Measurements on unstrained CsCNS (Pnma) find a volume of 26.31 Å³/atom (diffraction). We ran PBEsol on CsCNS [Pnma] (-1% biaxial strain in the (001) plane) and found that its volume is 25.2 Å³/atom.
When Co4GeSi3 [R3] is calculated with revTPSS, the volume is 10.9 Å³/atom.
We ran r2SCAN on CuRb5Se3 [P-62m] and found that its volume is 40.0 Å³/atom.
When ordered Ta0.5Nb0.5As0.5P0.5 [Imm2] (under biaxial strain of -0.5% in the (100) plane) is calculated with PBE, the volume is 16.7 Å³/atom.
When O5SiW [Pm] is calculated with MACE-MPA-0 (machine-learned potential), the volume is 14.1 Å³/atom.
We ran AM05 on AgIr4Zr [F-43m] and found that its volume is 16.1 Å³/atom.
We ran PBEsol on CRe2ScSi [Cmcm] and found that its volume is 14.8 Å³/atom.
Measurements on HfGeO4 (I41/a) find a volume of 10.34 Å³/atom (diffraction). We ran r2SCAN on hafnium germanate [Cmmm] and found that its volume is 11.0 Å³/atom.
As measured, unstrained Si (Fd-3m) has a volume of 20.02 Å³/atom (298 K, diffraction). When elemental silicon [Pm-3m] (under biaxial strain of -2% in the (111) plane) is calculated with PET-OMAD-S (machine-learned potential), the volume is 15.6 Å³/atom.
When Al2Cu4Ni [R3m] (under biaxial strain of +2.25% in the (0001) plane) is calculated with PBE, the volume is 13.1 Å³/atom.
Experimentally, Ag2O (Pn-3m) at ambient pressure has a volume of 17.50 Å³/atom (diffraction). When cuprite-type disilver oxide (at 2 gigapascals) is calculated with MACE-MPA-0 (machine-learned potential), the volume is 18.3 Å³/atom.
We ran r2SCAN on CSW [C2/m] and found that its volume is 11.9 Å³/atom.
We ran PBE+D3(BJ) on AgAl5S8 [F-43m] (at 12 gigapascals) and found that its volume is 16.4 Å³/atom.
When CrNb3Se6 [P6_322] is calculated with PBEsol, the volume is 19.2 Å³/atom.
We ran r2SCAN on Al3As2Sb [Cm] (+3% biaxial strain in the (001) plane) and found that its volume is 25.9 Å³/atom.
We ran PBE+D3(BJ) on In3B5N8 [P3m1] and found that its volume is 11.4 Å³/atom.
When InGaAl8As10 [Cm] is calculated with PBE, the volume is 24.1 Å³/atom.
We ran PBE+U on Gd4Ge6Os7 [Im-3m] and found that its volume is 17.6 Å³/atom.
We ran rev-vdW-DF2 on Al4B4N7P [Pmm2] and found that its volume is 12.2 Å³/atom.
When InGa3Al2N6 [Cm] is calculated with PBE, the volume is 12.0 Å³/atom.
When Ag2Cu4Ni [I4mm] (under biaxial strain of -3% in the (001) plane) is calculated with EAM (force field), the volume is 13.4 Å³/atom.
Experimentally, AgBiS2 (P-3m1) has a volume of 22.79 Å³/atom (diffraction). When AgBiS2 [R-3m] is calculated with PBE, the volume is 22.6 Å³/atom.
We ran r2SCAN on Pb3Se2Te [P-3m1] and found that its volume is 31.0 Å³/atom.
When unstrained Al2O3 (C2/m) is measured, the volume is 9.37 Å³/atom (diffraction). When theta-aluminum(III) oxide (under biaxial strain of -1.6% in the (001) plane) is calculated with PBE, the volume is 9.4 Å³/atom.